According to PBEsol, CsNdTe2 in R-3m has a mean atomic volume of 40.1 Å3/atom. Experiment gives it a volume of 40.78 Å³/atom (diffraction).
According to PBEsol, O5TaV in Cm has a mean atomic volume of 12.9 Å3/atom. Experimentally, O5TaV (Pnma) has a volume of 16.19 Å³/atom (diffraction).